DFT results

compound; space group; system; theory; remark; result; measured
trigonal InAl₅P₃Sb₃; P3m1; +0.8% biaxial strain in the (0001) plane; DFT (PBEsol); -; "density of states within about 0.4 eV of the Fermi level 0.082 states/eV per atom; energy relative to the unstrained cell 1.207 meV/atom; mean in-plane stress, positive in tension 0.957 GPa"; -
monoclinic Sr₂AgSn; P2₁/m; -; PET-OMat-S (machine-learned potential); -; energy of formation -0.48 eV/atom; -
rhombohedral Cu₂AgIn₄; R3̄m; -; hybrid DFT (HSE06); -; theoretical band gap 0.00 eV; -
monoclinic Mg₂Nb₂O₇; C2/m; -; SOGGA; -; "hole mass (harmonic mean over directions) 1.507 m_e; median energy of the optical transitions 7.747 eV"; -
rhombohedral FrK₂Ag₃Sb₂; R3̄m; -; DFT (PBEsol); -; mean electron mass 0.22 m_e; -
tetragonal Sc₂FeIn; P4/mmm; -; WC; -; "reflectance at 589 nm 52.17 %; refractive index at 589 nm 3.664; extinction coefficient at 589 nm 2.981; refractive index at 193 nm 0.905; extinction coefficient at 193 nm 2.087"; -
trigonal AlIn₅P₆; P31m; -; DFT (r2SCAN); -; energy of formation -0.43 eV/atom; -
trigonal Ni₂PdSn₂; P3m1; +1.5% biaxial strain in the (0001) plane; hybrid DFT (HSE06); -; theoretical band gap 0.00 eV; -
tetragonal In₄GeS₃; I4/mmm; -; hybrid DFT (HSE06); -; theoretical band gap 0.00 eV; -
Tl2CrF6; P-3m1; -; PBEsol+SOC; -; theoretical band gap 0.00 eV; -
tetragonal VCo; P4/nmm; -; DFT (r2SCAN); -; "density 7.595 g/cm³; mean distance to the nearest neighbour 2.440 Å; lattice constant a 2.890 Å; lattice constant c 5.752 Å; mean distance from the Co site to its 14 nearest neighbours 2.655 Å"; -
rhombohedral ThNF; R3̄m; -; r2SCAN+D3(BJ); -; energy of formation -3.17 eV/atom; -
orthorhombic Cd₄OS₃; Pmn2₁; +3% uniaxial strain along [100]; DFT (r2SCAN); -; "hole mass (harmonic mean over directions) 0.413 m_e; energy relative to the unstrained cell 2.934 meV/atom; uniaxial stress, positive in tension 1.391 GPa"; -
trigonal WPtS₃Te; P3m1; -; rev-vdW-DF2; -; energy of formation -0.37 eV/atom; -
C15 TiCo2; Fd-3m; -; DFT (r2SCAN); -; "lattice constant a 6.578 Å; density 7.735 g/cm³; mean distance to the nearest neighbour 2.459 Å"; a = 6.691 Å (TiCo2(c), cubic)
rhombohedral ordered IrBiTe₀.₂₅S₀.₇₅; R3; -; DFT-LDA; -; theoretical band gap 0.46 eV; -
gamma''-NbNi₃; I4/mmm; -; DFT (r2SCAN); -; volume 12.1 Å³/atom; volume = 12.14 Å³/atom (diffraction)
monoclinic Co₃PdGe₄; C2/m; -; SevenNet-0 (machine-learned potential); without LO-TO splitting; top optical phonon 254 cm-1; -
rhombohedral ordered In₀.₂₅Sc₀.₇₅N; R3m; +3.6% biaxial strain in the (0001) plane, other dimensions held; hybrid DFT (HSE06); -; theoretical smallest direct gap 2.542 eV; -
beta-acetonitrile (C₂H₃N); -; -; r2SCAN+D3(BJ); -; mean electron mass 1.20 m_e; -
UCo2P2; P4/nmm; -; DFT (PBEsol); doubtful; lattice constant c 8.833 Å; -
orthorhombic WAlO₄; Cmmm; -1.5% uniaxial strain along [010]; r2SCAN-L; -; density of states within about 0.2 eV of the Fermi level 0.170 states/eV per atom; -
tetragonal Ti₅Se₄; I4/m; at 5 GPa; hybrid DFT (HSE06); -; theoretical band gap 0.00 eV; -
triclinic C₁₀H₁₄O₄Pt; P1̄; at 1.5 GPa; r2SCAN+rVV10; doubtful; hole mass (harmonic mean over directions) 1.618 m_e; -
tetragonal Sr₂PtAuIn₁₂; I4/mmm; -; vdW-DF-C09; -; density of states within about 0.4 eV of the Fermi level 0.324 states/eV per atom; -
trigonal Mn₂Pt₃Zn; P3̄m1; on the lattice of Mn2Co3Zn; BEEF-vdW; -; net moment 1.34 μB/atom; -
NaTaI6; C2/m; -1% biaxial strain in the (010) plane; PET-MAD-S 1.6+D3(BJ) (machine-learned potential); -; "energy relative to the unstrained cell 0.884 meV/atom; mean in-plane stress, positive in tension -0.378 GPa"; -
tetragonal MoPd₈; I4/mmm; -; DFT (PBEsol); -; bulk modulus 218 GPa; -
hexagonal ZnTe; P6₄22; at 4 GPa; hybrid DFT (HSE06); -; theoretical band gap 1.54 eV; ZnTe (cubic, F-43m) at ambient pressure: band gap = 2.26 eV (300 K)
monoclinic MgAgInTe₃; Cm; -; hybrid DFT (HSE06); -; energy of formation -0.61 eV/atom; -
monoclinic Li₄Co₇O₁₆; P2₁; -; PET-OMat-S (machine-learned potential); -; bulk modulus 103 GPa; -
tetragonal TiGeO₄; I4̄m2; -; rigid-ion Morse (force field); -; volume 10.8 Å³/atom; -